Calculated properties

According to CHGNet 0.3.0 (machine-learned potential), Cr3Nb2Hf3N8 in Pm (+4.5% (100) biaxial strain, out-of-plane dimension fixed) has a strain energy of 46.33 meV per atom and an average of the two in-plane principal stresses (tension taken as positive) of 14.78 GPa. At the rigid-ion Morse (force field) level, ordered Zr0.75Ti0.25O2 in I-42m (-0.75% biaxial strain parallel to (001)) shows a mean atomic volume of 11 Å3/atom. According to GGA-PBEsol, Pd3In5Al in P3m1 has a mean atomic volume of 21 Å3/atom. According to GGA-PBE, TiSnBa2O6 in Fm-3m (+2% biaxial strain parallel to (001)) has a ρ of 6.308 g cm⁻³, an average distance from each atom to its closest neighbor of 2.195 Å, a shortest O–neighbor distance in the first coordination shell of 1.966 Å, a first-shell O bond distance (max.) of 2.143 Å and a strain perpendicular to the (001) plane of -1.296 %. At the PET-OMat-S (machine-learned potential) level, BAlN2 in P4/mmm shows a mean atomic volume of 7 Å3/atom. At the PET-MAD-S 1.6 (machine-learned potential) level, NaInW2O8 in I-4 shows a bulk modulus B of 98 GPa. According to GFN1-xTB (tight binding), ordered Ge0.3Si0.7 in Cm (+2.4% strain applied along the [100] axis) has an electron band mass of 0.33 m₀. At the GGA-PBE level, ordered Si0.5Sn0.5 in R3m (-1.5% strain applied along the [11-20] axis) shows a density of states N(E) averaged over approximately E_F ± 0.2 eV of 0.111 states/eV per atom, a strain energy of 1.224 meV per atom and an applied uniaxial stress (σ > 0 for tension) of -1.046 GPa. According to GGA-PBEsol, HfZrO4 in Pc (-1% biaxial strain in the (001) plane) has a first-shell O bond distance (max.) of 2.227 Å and a strain perpendicular to the (001) plane of 0.722 %. According to GGA-PBEsol, ZnHg2Te3 in C2 (-2% biaxial strain parallel to (100)) has a unit-cell parameter a of 7.563 Å, a unit-cell edge length b of 4.480 Å, a c-axis lattice parameter of 9.839 Å, a ρ of 8.465 g cm⁻³, an average distance from each atom to its closest neighbor of 2.678 Å and a shortest Te–neighbor distance in the first coordination shell of 2.631 Å. At the HSE level, a sheet of BiSbSe3 shows a calculated band-gap energy of 1.2 eV. At the SevenNet-l3i5 (machine-learned potential) level, WTi2VSi4 in Pmm2 (-2.25% biaxial strain in the (001) plane) (remark: doubtful: it relaxed to a cell whose proportions differ from the given one's by over 8%) shows a mean atomic volume of 14 Å3/atom. According to PET-OMat-S (machine-learned potential), CoF2 in P42/mnm (-3.6% biaxial strain parallel to (001)) has a strain energy of 14.11 meV per atom and an average of the two in-plane principal stresses (tension taken as positive) of -5.395 GPa. At the LDA level, TiS2 in P-3m1 (+2.4% strain along [1-100], no Poisson relaxation) (remark: doubtful) shows a density of states N(E) averaged over approximately E_F ± 0.2 eV of 0.196 states/eV per atom. According to GGA-PBE, Ni3FeMn2 in Pmmm has a net spin moment of 1.1 μ_B/atom. At the GGA-PBE level, CoMgF4 in Cmmm shows a net spin moment of 0.5 μ_B/atom. At the r2SCAN+rVV10 level, Pt7NiGe2Si6 in Pm (remark: doubtful: it includes the strain energy of another functional's geometry) shows an E_f of -0.6 eV per atom. According to PBE+D3, AuInO2 in P4mm (remark: doubtful: it includes the strain energy of another functional's geometry) has an E_f of -0.3 eV per atom. According to HSE06@PBE, ordered WSe0.5Te1.5 in P3m1 (-2.4% biaxial strain parallel to (0001)) has a calculated band-gap energy of 1.1 eV. At the GGA-PBE level, Mg2CdPb in Pmm2 (-1% biaxial strain in the (100) plane) shows an average of the two in-plane principal stresses (tension taken as positive) of -0.730 GPa. At the GGA-PBEsol level, D022 VPt3 in I4/mmm (-2% uniaxial strain along [110]) shows a net spin moment of 0.1 μ_B/atom. Measurements on unstrained VPt3 (I4/mmm) find a saturation moment per atom of 0.025 μB (4.2 K, high-field magnetization to 150 kOe). At the GGA-PBE level, AlFeBi2O6 in R3 (+1.6% biaxial strain parallel to (11-20)) shows a c-axis lattice parameter of 14.10 Å, a ρ of 7.862 g cm⁻³, an average distance from each atom to its closest neighbor of 1.998 Å, a shortest Fe–neighbor distance in the first coordination shell of 1.957 Å, a first-shell Fe bond distance (max.) of 2.303 Å and a strain perpendicular to the (11-20) plane of -0.964 %. At the GGA-PBEsol level, Fe4Co3Pt in Im-3m shows an E_f of 0.0 eV per atom. According to GGA-PBE, monoclinic HfO2 in P21/c (+5.4% shear, axes [001] and [010]) has a strain energy of 9.559 meV per atom and a shearing stress of 4.755 GPa.